- herzenbergite (tin monosulfide): DFT (r2SCAN) volume 25.5 Å³/atom [measured: volume 24.54 Å³/atom (diffraction)]
- zinc blende cadmium sulfide in F-43m, cubic: PET-OMat-S (machine-learned potential) volume 26.1 Å³/atom [measured: volume 24.81 Å³/atom (diffraction)]